Computed values

With SG4, we obtain for an YAsO(100) slab (space group Imm2, orthorhombic) (9.8 Å thick film) (remark: doubtful: it includes the strain energy of another functional's geometry) a surface energy of 0.99 J/m2. Calculations on a (11-20) surface slab of RuCu (≈8 Å thick, Ru → Mn substitution at the outermost Ru sites) with LDA yield a magnetic moment of 0.61 μB per atom. Calculations on Ni8In3AuZn4 (space group Immm) with PET-OMat-S (machine-learned potential) yield a shear modulus (VRH average) of 42.71 GPa, a Hill Young's modulus E_H of 115.9 GPa, a maximum zone-centre vibrational frequency of the computational cell of 240.9 cm^-1, a Poisson's ratio (Hill) of 0.357, a speed of sound (longitudinal, polycrystalline) of 4.458 km s⁻¹ and a transverse sound velocity v_t of the polycrystalline aggregate of 2.102 km s⁻¹. Calculations on CdZn2S2Te (space group Imm2, orthorhombic) with optPBE-vdW (remark: doubtful: it includes the strain energy of another functional's geometry) yield a formation energy of -0.67 eV atom⁻¹. With HISS, we obtain for a LaNiO3(010) slab (space group C2/c, monoclinic) (5.4 Å thick film) a largest single-site spin moment (m_max) of 0.970 Bohr magnetons. With LDA, we obtain for Ba3SrSnS5 (space group Cm, monoclinic) a volume per atom of 28.5 A^3/atom. With optB88-vdW, we obtain for nickel metasilicate (space group C2/c, monoclinic) (remark: doubtful) an electron effective mass m* of 7.83 m_e. Calculations on the (110) surface of TaMo8 (space group I4/mmm) (20.0 Å film) with r²SCAN+SOC yield an electron work function of 4.55 eV. With LDA, we obtain for CsAgZrF6 (space group P312) a calculated largest spacing between adjacent energy levels near the Fermi level of 3.265 eV and a calculated ε(lowest unoccupied) − ε(highest occupied) of 3.265 eV. With PET-OMAD-S (machine-learned potential), we obtain for Mg2Al3GaS4Se4 (space group P1) a formation energy of -1.01 eV atom⁻¹. In experiments on KIO3 (P1), the optical gap is 4.02 eV (single crystal, 298 K, optical absorption edge). Calculations on potassium iodate (space group R3, rhombohedral) with r2SCAN yield a calculated largest spacing between adjacent energy levels near the Fermi level of 3.389 eV and a calculated ε(lowest unoccupied) − ε(highest occupied) of 3.389 eV. With PET-OMat-S (machine-learned potential), we obtain for PtCu2Al (space group C2/m, monoclinic) a volume per atom of 13.4 A^3/atom. With PBEsol, we obtain for Ti2VTa3Ge3 (space group Amm2, orthorhombic) a density of states within about 0.4 eV of the Fermi energy of 0.830 states/eV per atom and an enthalpy of mixing ΔH_mix from the P-62m end members TiTaGe and VTaGe of 16.43 meV per atom. With PBEsol, we obtain for Mo3Rh (space group Pm-3n, cubic) a volume per atom of 14.9 A^3/atom. With HSE12s, we obtain for the Al_Pb defect in Sc2Pd2Pb (space group P4/mbm, tetragonal) (1 out of 6) a density of states within about 0.4 eV of the Fermi energy of 0.450 states/eV per atom. Experimentally, Sb2SeTe2 (R-3m) has a volume of 30.32 Å³/atom (302 K, diffraction). Calculations on Sb2SeTe2 (space group P2/m) with r²SCAN+D3(BJ) yield a volume per atom of 30.9 A^3/atom.